DFT results

Crystal	Space group	Case	Functional	Remark	Ionization energy [eV]	experimental value
Sn2MgCdO4	-	sheet	DFT-PBEsol	doubtful	5.39	-
orthorhombic BiSeI(010) slab	Pnma	d_slab = 4.2 Å	DFT-HSE06	-	6.57	BiSeI (Pnma): ionisation energy 6.3 eV (approximate, BiOI contamination on sample surface)
rhombohedral indium selenide (InSe)	R3m	atomically thin sheet, 2 ML	DFT (LDA)	-	5.70	-
monoclinic tungsten molybdenum selenide (WMoSe₄)	C2/m	atomically thin sheet, 2 ML	DFT-HSE06	-	5.40	-
stishovite (SiO₂)	P4₂/mnm	(100) facet, d_slab = 8.4 Å	DFT-PBEsol	-	8.68	SiO2 (amorphous): ionisation energy 9.4 eV
tetragonal barium tin fluoride (BaSnF₄)	P4/nmm	atomically thin sheet, 1-layer-thick film	PBEsol+D3	-	5.61	-
trigonal SbPbAsO₆(112̄0) slab	P312	d_slab = 7.8 Å	DFT-PBE	-	7.20	-
trigonal lithium aluminum sulfide (LiAlS₂)	P3m1	(112̄0) facet, d_slab = 11.3 Å	HSE06@PBE	-	6.78	-
Ga6P3Sb2As	C2	(100) surface, 18.4 Å film	HSE06@PBE	-	5.18	-
monoclinic Ge₂SSe	P2₁/m	atomically thin sheet, 3 ML	HSE06@PBE	-	4.92	Ge2SSe (alloy, Pnma): ionisation energy 5.6 eV (XPS)
MgCd3Te4	R3m	(11-20) surface, 4.6 Å film	DFT (LDA)	-	5.62	-
monoclinic GaTe	-	atomically thin sheet, 1-layer-thick film	PBE0@PBE	-	5.61	GaTe (C2/m): ionisation energy 4.95 eV